DFT results

Measurements on CaF2 (Fm-3m) find a surface energy of 0.45 J/m² (experimental). DFT (PBEsol) predicts that a (010) slab of orthorhombic CaF2 (film thickness 3.6 Å) has a surface energy of 0.32 J/m2. DFT (PBE) predicts that a (110) slab of zinc-blende SiGe in F-43m, cubic (7.8 Å slab, dangling bonds saturated with H) has an electron affinity of 3.33 eV. PBE+D3(BJ) predicts that a neutral Mo vacancy (next to 2 S and 4 Se) in WMo2S3Se3 in Cm (27-atom cell) has a mean outward shift of the defect site's first shell of neighbours of -0.032 Å and a largest shift of a host atom of 0.178 Å. PW91 gives a (11-20)-oriented slab of Sb (around 9 angstroms thick, outermost antimony swapped out for bismuth) a work function of 3.91 eV. DFT (LDA) gives the (110) surface of Mg2SSe in P4/mmm (13.3 Å film) an ionization energy of 5.49 eV. DFT (r2SCAN) predicts that WSO6 in R-3, rhombohedral has a hole mass (harmonic mean over directions) of 2.809 m_e. DFT (LDA) predicts that NiPdGeSi in Pmc21, orthorhombic has a lowest optical phonon at the zone centre (negative if imaginary) of 120.4 cm⁻¹. DFT (r2SCAN) predicts that a neutral Si vacancy (site 4 of 6) in Si6Ge5Sn in P3m1 (36-atom cell, from the pure elements) (remark: doubtful) has a formation energy of 3.15 eV. SCAN gives Ti2SiGe in P-6m2 (remark: doubtful) a density of states within about 0.2 eV of the Fermi level of 0.373 states/eV per atom. PBE+D3(BJ) predicts that a P-for-Se substitution (P_Se) (site 2 of 3) in SnSSe in P3m1, trigonal (1 in every 12 substituted) has a substitution energy of 1.70 eV. r2SCAN+D3(BJ) predicts that ZnGa2O4 in I41/amd has a calculated widest gap near the Fermi level of 2.875 eV and a calculated gap between filled and empty levels of 2.875 eV. DFT (PBEsol) gives a (10-10) film of ZrS (about 12 Å thick, with N for the outermost S) a density of states within about 0.2 eV of the Fermi level of 0.505 states/eV per atom. DFT (LDA) gives a neutral S-site vacancy (V_S) (site 3 of 3) in Ta2PdS3Se3 in Cm, monoclinic (periodic cell with 27 atoms) a density of states within about 0.4 eV of the Fermi level of 0.212 states/eV per atom. vdW-DF-C09 predicts that AlIn2Cu3O6 in C2/m, monoclinic has a calculated widest gap near the Fermi level of 0.695 eV and a calculated gap between filled and empty levels of 0.695 eV. Experiment gives Al0.40Ga0.60As (alloy, F-43m) a band gap of 1.92 eV (film, 296 K, band-edge photoluminescence peak energy, composition by AES). DFT (PBE) gives a Sn-for-Al substitution (Sn_Al) (site 2 of 2) in Ga3Al2As5 in Cm, monoclinic (1 in every 6 substituted) a calculated widest gap near the Fermi level of 0.327 eV and a calculated gap between filled and empty levels of 0.000 eV. DFT (PBE) predicts that P substituting for C (next to 4 Si) in NbSiC2 in P3m1 (1 in 16) has a substitution energy of 0.26 eV. EAM (force field) predicts that TiPd2Ag in Pmmn has a shear modulus (Hill average) of 35.82 GPa and a Young's modulus (Hill average) of 99.21 GPa. Experiment gives ZnS (4-layer polytype, P63mc) a volume of 19.81 Å³/atom (diffraction). DFT (LDA) predicts that ZnS in Cmc21 has a volume of 18.7 Å³/atom. DFT (r2SCAN) gives As substituting for Te in a sheet of MoTe2 (12.5% As) (remark: doubtful) an ionization energy of 5.05 eV. PW91 predicts that Al4P2SbAs in Pm, monoclinic has a calculated band gap of 0.58 eV. revPBE predicts that the (11-20) surface of CuFeOSe in P3m1 (5.2 Å film) (remark: not the ground state) has an ionization energy of 4.72 eV. DFT (PBEsol) gives a neutral O-site vacancy (V_O) (site 3 of 6) in GaAlIn2O6 in Cm, monoclinic (periodic cell with 30 atoms) a largest shift of a host atom of 0.126 Å. When SnS2 (P-3m1) is measured, the electron affinity is 4.16 eV (single crystal, 300 K, slight surface contamination, possible band bending, XPS and IPES). optB88-vdW gives an atomically thin sheet of 2H-SnS2 in P-3m1, trigonal (number of layers: 4) an electron affinity of 5.55 eV. DFT (PBEsol) gives Pb3SSeTe in P3m1, trigonal a calculated widest gap near the Fermi level of 0.449 eV and a calculated gap between filled and empty levels of 0.449 eV.